Compound; Symmetry; Case; Functional; Remark; Result; experiment
W2Se3S; Cm; +0.8% biaxial strain in the (001) plane; r2SCAN+D3(BJ); -; calculated minimum vertical band gap 1.584 eV; -
Mg2GeSiO6; R3; -; PBE; -; directionally averaged hole effective mass (harmonic mean) 2.224 m₀; -
Bi2SnSr; I4/mmm; -; BLYP; doubtful: it relaxed to a cell whose proportions differ from the given one's by over 8%; ΔEf -0.36 eV/atom; -
CdS; P63/mmc; -; SevenNet-l3i5+D3(BJ) (machine-learned potential); -; average volume per atom 20.2 Å³ per atom; CdS (F-43m): volume 24.81 Å³/atom (diffraction)
SnGeSe4; I-4; -; PBE; -; average volume per atom 31.9 Å³ per atom; -
Bi2Al4O9; Pbam; -1% uniaxial strain along [010]; PBE; -; "a 7.830 Å; b lattice parameter 8.159 Å; lattice constant c 5.777 Å; density 6.027 g/cc; average nearest-neighbor distance ⟨dNN⟩ 1.871 Å; min. Bi–1NN distance 2.176 Å"; "Bi2Al4O9 (Pbam): a = 7.713, b = 8.114, c = 5.691 Å (diffraction, on the paper's own axes); unstrained Bi2Al4O9 (Pbam): density 6220 kg/m³, or 6.22 g/cm³"
SnPbO3; Amm2; -; GW (G₀W₀@PBE); -; calculated VBM–CBM gap 2.39 eV; SnPbO3 (Fd-3m): band gap 2.8 eV (powder, UV-vis diffuse reflectance)
ZnSnN2; P-6m2; -; PBE+D3(BJ); -; "density 5.925 g/cc; average nearest-neighbor distance ⟨dNN⟩ 1.994 Å; a 3.453 Å; lattice constant c 5.757 Å; mean bond length between the Sn site and its 3 nearest neighbours 1.994 Å"; -